MoPt2-type Pt2V by DFT-LDA => ΔHf -0.6 eV per atom [experimental value: formation enthalpy -111.6 kJ/mol, or -0.3856 eV/atom (direct synthesis calorimetry at 1473 K)]
Hf4CrCN4 [R3m] by DFT (PBE) (remark: doubtful: it includes the strain energy of another functional's geometry) => ΔHf -1.5 eV per atom
Ge2PdZr [Pmc2_1] by DFT (PBE) (remark: doubtful: it includes the strain energy of another functional's geometry) => ΔHf -0.4 eV per atom
InAlO3 [R3c] by DFT (PBEsol) => ΔHf -2.3 eV per atom
ordered CdS0.6Te0.4 [I-4m2] by r2SCAN meta-GGA (remark: doubtful: it includes the strain energy of another functional's geometry) => ΔHf -0.7 eV per atom
BiSbSeTe2 [R3m] by SevenNet-l3i5 (machine-learned potential) (remark: doubtful: it includes the strain energy of another functional's geometry) => ΔHf -0.2 eV per atom
BGaNSb [Pmm2] by DFT (PBE) => ΔHf 0.0 eV per atom
Bi3SeTe2 [P3m1] by PBE+D3(BJ) => ΔHf -0.2 eV per atom
B8OsRh3 [Amm2] by DFT-LDA => ΔHf -0.1 eV per atom
Cd6SSe5 [P3m1] by DFT (PBEsol) (remark: doubtful: it includes the strain energy of another functional's geometry) => ΔHf -0.6 eV per atom
Se2Te2VW [P-6m2] by r2SCAN meta-GGA (remark: doubtful: it includes the strain energy of another functional's geometry) => ΔHf -0.5 eV per atom
GeHf3O8 [Cmmm] by DFT (PBEsol) => ΔHf -3.0 eV per atom
ordered AlAs0.5Sb0.5 [R3m] by WC => ΔHf -0.3 eV per atom
GeNb3OS4 [P-6m2] by DFT (PBE) => ΔHf -0.5 eV per atom
Al2GaP3 [P3m1] by SCAN (remark: doubtful: it includes the strain energy of another functional's geometry) => ΔHf -0.7 eV per atom
Sn2SSe [Pmn21] by DFT-LDA => ΔHf -0.6 eV per atom
FeLiNa3O3 [Cc] by PBE+U => ΔHf -1.7 eV per atom
AlC3Hf2W2 [P-3m1] by rSCAN (remark: doubtful: it includes the strain energy of another functional's geometry) => ΔHf -0.4 eV per atom
CoGePd [P4/nmm] by PET-OMat-S (machine-learned potential) => ΔHf -0.3 eV per atom
Al2NiTi [Pmc2_1] by DFT-LDA (remark: doubtful: it includes the strain energy of another functional's geometry) => ΔHf -0.4 eV per atom
LiNaO6Ta2 [R3] by WC => ΔHf -2.9 eV per atom
Ge2Bi2Te5 [Cm] by revPBE (remark: doubtful: it includes the strain energy of another functional's geometry) => ΔHf -0.1 eV per atom [experimental value: Ge2Bi2Te5 (P-3m1): formation enthalpy -210 kJ/mol (powder, 298 K, EMF of concentration cells)]
ordered MgTe0.75S0.25 [Cm] by DFT (PBEsol) => ΔHf -0.9 eV per atom
FN2PTa2 [Pc] by r2SCAN+rVV10 (remark: doubtful: it includes the strain energy of another functional's geometry) => ΔHf -1.4 eV per atom
Cl6PbSnZn [P312] by PET-OMat-S (machine-learned potential) => ΔHf -1.2 eV per atom
AsFZn2 [R3m] by SevenNet-l3i5 (machine-learned potential) => ΔHf -0.7 eV per atom
Ga3AlS6 [Cm] by r2SCAN meta-GGA (remark: doubtful: it includes the strain energy of another functional's geometry) => ΔHf -0.9 eV per atom
AgMo3 [Pm-3m] by DFT-LDA => ΔHf 0.4 eV per atom
InGaO3 [R-3c] by MACE-MPA-0+D3(BJ) (machine-learned potential) => ΔHf -1.8 eV per atom
Mo3NbS8 [Pmm2] by LAK (remark: doubtful: it includes the strain energy of another functional's geometry) => ΔHf -1.0 eV per atom
Ga3AlSb2As2 [P-4m2] by DFT (PBEsol) => ΔHf -0.2 eV per atom
ordered Ta0.5Nb0.5P [P3m1] by WC (remark: doubtful: it includes the strain energy of another functional's geometry) => ΔHf -0.2 eV per atom